First-principles data

PET-OMAD-S (machine-learned potential) run on α-NbPd₃ finished: c44 = 114.7 GPa, Poisson's ratio (Hill) = 0.315, longitudinal wave velocity of the polycrystalline aggregate = 5.343 km/s, speed of sound (shear waves, polycrystal) = 2.778 km/s, θD^el = 375.6 K
PBEsol run on hexagonal HfNbN₂ (space group P-6m2) finished: bulk resistivity at room temperature = 23.9 uOhm cm
r2SCAN run on cubic Pt₇Cu (space group Fm-3m) finished: near-Fermi-level density of states (DOS, window half-width ≈ 0.2 eV) = 1.159 states/eV per atom
AM05 run on hexagonal LiO, (11-20) plane strained biaxially by -3% finished: mean atomic volume = 7.8 Å³ per atom [experiment: unstrained LiO (P63/mmc): volume 8.47 Å³/atom (diffraction)]